formula  symmetry  system  theory  remark  formation energy [eV per atom]  expt.
Ca2V2O7  C2/m  -  MS1  doubtful: it includes the strain energy of another functional's geometry  -2.88  Ca2V2O7 (P-1): formation enthalpy = -3083 kJ/mol (298 K, Kubaschewski's thermochemical tables)
RuCo2Rh3Al6  Pmm2  -  DFT-PBEsol  -  -0.87  -
Sc2Se3  Fddd  -  WC  doubtful: it includes the strain energy of another functional's geometry  -1.81  -
Zr2VS4Te2  Cm  -  GAM  doubtful: it includes the strain energy of another functional's geometry  -0.66  -
Zr3In2Al  P4/mmm  -  DFT-HSE06  doubtful: it includes the strain energy of another functional's geometry  -0.45  -
corundum-type In2O3  -  -  PBEsol+D3(BJ)  doubtful: it includes the strain energy of another functional's geometry  -1.69  formation enthalpy = -925.92 kJ/mol (α, 298 K)
Nb5Pd4Au  P4/mmm  -  GAM  doubtful: it includes the strain energy of another functional's geometry  -0.08  -
Ni2InSn3  P4_2/mcm  -  DFT-HSE06  -  -0.22  -
MoReS3Te  Pmn2_1  2D form, 1L nanosheet  vdW-DF-cx  doubtful: it includes the strain energy of another functional's geometry  -0.49  -
Y2GaSi2  Immm  -  r2SCAN+D3(BJ)  -  -0.80  -
FePt2Pd2Ni3  P2/m  -  optB86b-vdW  doubtful: it includes the strain energy of another functional's geometry  -0.03  -
TaWMoSe6  Cm  -  PET-MAD-S 1.6 (machine-learned potential)  doubtful: it includes the strain energy of another functional's geometry  -0.77  -
YbAl3  Pm-3m  -  PET-OMat-S (machine-learned potential)  -  -0.40  formation enthalpy = -130 kJ/mol (powder, direct calorimetry)
CsBr2  I4/mmm  -  DFT (LDA)  doubtful: it includes the strain energy of another functional's geometry  -1.50  -
Pd2Ag5  C2/c  -  DFT-PBEsol  -  -0.04  -
Sb6Se2Te7  Cm  -  SevenNet-0+D3(BJ) (machine-learned potential)  -  -0.19  -
Ba2GeTe4  P2_1/m  -  DFT-HSE06  -  -1.21  -
Pd3NiSe8  C2/m  -  rVV10  -  -0.26  -
SrMgGaGe2  I-4m2  -  DFT-PBEsol  -  -0.43  -
La3GeS2  Immm  -  PET-OMat-S (machine-learned potential)  -  -1.76  -
YBiMo2N6  C2/c  -  WC  doubtful: it includes the strain energy of another functional's geometry  -0.49  -
CoCu2Al4  R-3m  -  r2SCAN+rVV10  doubtful: it includes the strain energy of another functional's geometry  -0.12  -
Ag2Cu4AsPS8  Pm  -  DFT (LDA)  doubtful: it includes the strain energy of another functional's geometry  -0.26  -
BaSrPBr  R3m  -  MS0  doubtful: it includes the strain energy of another functional's geometry  -1.78  -
HgZn5Se2Te4  P3  -  r2SCAN+D4  doubtful: it includes the strain energy of another functional's geometry  -0.54  -
HfS2Br2  C2/m  sheet, 1 layer  rev-vdW-DF2  -  -1.34  -
Ca2Pd3Ag  R-3m  -  DFT (LDA)  -  -0.64  -
HfGe2  Cmcm  -  WC  doubtful: it includes the strain energy of another functional's geometry  -0.55  -
CaYRh2  P4/mmm  -  PET-OMat-S (machine-learned potential)  -  -0.60  -
Sc4P3Te  P6_3/mmc  -  r2SCAN+SOC  -  -1.68  -
Zr2PbC MAX phase  -  -  vdW-DF3-opt1  doubtful: it includes the strain energy of another functional's geometry  -0.78  -
SrAu2ZnSn  I-4m2  -  DFT (LDA)  doubtful: it includes the strain energy of another functional's geometry  -0.54  -